First-principles data

formula, space group, system, functional, remark, result, expt.
tetragonal CuPd2Zr, No. 139, -4.5% (110) biaxial strain, SevenNet-l3i5 (machine-learned potential), -, elastic strain energy 43.02 meV/atom; average of the two in-plane principal stresses (tension taken as positive) -8.565 GPa, -
trigonal Al6As3In2Sb5, No. 156, -0.5% (0001) biaxial strain, r2SCAN, -, cell volume per atom 28.1 Å3/atom, -
orthorhombic copper(I) dicyanamide, No. 63, -, PET-MAD-S 1.6+D3(BJ) (machine-learned potential), without LO-TO splitting, ω_max(Γ) 2334 cm^-1, "highest zone-centre phonon 2294 cm⁻¹ (powder, Raman and infrared spectroscopy)"
orthorhombic CdGeRb2, No. 63, -, SevenNet-l3i5 (machine-learned potential), -, shear modulus (VRH average) 4.66 GPa; VRH Young's modulus 12.48 GPa; Voigt-Reuss-Hill Poisson ratio ν_VRH 0.339; polycrystalline P-wave velocity 2.259 km/s; polycrystalline shear wave velocity 1.114 km/s; elastic-constant Debye temperature TD 109.5 K, -
87R-silicon carbide, -, "+2.4% biaxial strain parallel to (0001), zero out-of-plane strain", r2SCAN, -, elastic strain energy 22.20 meV/atom; average of the two in-plane principal stresses (tension taken as positive) 13.61 GPa, -
KNaZnCdSbAs, P3m1, -, r2SCAN+D3(BJ), -, mh* (harmonic average over directions) 0.105 m₀, -
cubic GaLuOSc6, No. 216, at the lattice parameters of Y6LuGaO, r2SCAN, -, density of states N(E) averaged over approximately EF ± 0.2 eV 0.790 states/eV per atom, -
tetragonal Ga3Pt4Y2Zn, No. 115, -, mBEEF, doubtful: it includes the strain energy of another functional's geometry, formation energy per atom -1.09 eV atom⁻¹, -